Compound  Symmetry  Case  experiment  Functional  Remark  Computed smallest valence-to-conduction band separation at the same k-point [eV]
bismuth selenide iodide  Pnma  using the r2SCAN-rVV10 relaxed structure  BiSeI (Pnma): smallest direct gap 1.39 eV (film, room-temperature photoluminescence peak)  an optimally tuned hybrid with spin-orbit coupling  -  1.69
spinel CdFe2O4  Fd-3m  on the r2SCAN+U structure  CdFe2O4 (alloy, Fd-3m): smallest direct gap 2.1 eV (film, 130 nm, optical absorption)  CAM-B3LYP  -  6.56
cotunnite-type strontium dihydride  Pnma  -  -  HSE06+D3  -  4.94
La3LuSe6  Pnnm  -  band gap 1.26 eV (powder, diffuse reflectance)  PBE+D3  -  0.33
manganese germanium diarsenide  I-42d  -  -  r²SCAN  -  1.39
magnetoplumbite (lead hexaferrite)  -  -  -  HSE06  -  3.13
cubic perovskite CsCaCl3  Pm-3m  on the r2SCAN+rVV10 structure  -  r²SCAN0  -  8.20
K3Ta2AsS11  Cc  -  optical gap 2.21 eV (powder, electronic absorption spectroscopy)  HSE06+D3  -  2.83
ilmenite-type sodium metabismuthate  -  -  -  HSE06+D3  -  3.01
ytterbium dititanate  Fd-3m  -  -  PBE0  -  4.96
Ga2GeNa2S6  Fdd2  r2SCAN-optimized structure  band gap 3.1 eV (orthorhombic)  G0W0@r²SCAN, plus r²SCAN's shift by spin-orbit coupling  -  4.54
Nb2O15Pb2Se4  C2/c  r2SCAN-optimized structure  -  PBE0  -  4.62
chalcopyrite silver aluminium diselenide  -  -  band gap 2.55 eV  HSE06  -  2.29
tungsten(VI) oxytetrafluoride  P-1  -  -  B3LYP  it relaxed far from the starting structure  6.77
Cs2ZnSn3Se8  P212121  -  band gap 2.12 eV (orthorhombic)  r²SCAN, corrected for spin-orbit coupling  -  1.61
GeP4Rb4S12  C2/c  using the r2SCAN-rVV10 relaxed structure  -  LC-ωPBE  -  8.30
orthorhombic BaBr2  Pnma  -  -  r²SCAN+rVV10  -  4.66
orthorhombic lanthanum scandium oxide  -  -  band gap 6.0 eV (onset of optical conductivity)  B3LYP  -  6.06
chalcopyrite lithium indium ditelluride  I-42d  using the r2SCAN-rVV10 relaxed structure  band gap 1.5 eV (tetragonal, direct)  r²SCANh  -  2.45
α-lithium iodate  -  -  -  PBE0  -  6.23
manganomanganic oxide  I4_1/amd  after r2SCAN+U structural relaxation  -  PBEsol-1/2  -  0.99
hexagonal yttrium manganate  P6_3cm  -  optical gap 1.28 eV (hexagonal, single crystal, 298 K, absorption edge)  B3LYP  -  2.88
rutile tin(IV) oxide  P4_2/mnm  r2SCAN-optimized structure  band gap 3.7 eV (n-type)  an optimally tuned hybrid with spin-orbit coupling  -  3.54
cubic calcium titanium trioxide  Pm-3m  -  CaTiO3 (orthorhombic perovskite, Pnma): smallest direct gap 3.5 eV (Gamma-Gamma, approximate)  PBE0  -  4.66